Benchmark for NaPrP2S6 (P21/c)

Volume: calculated: r2SCAN meta-GGA 22.86 Å³/atom | lab: 22.27 Å³/atom (298 K, diffraction)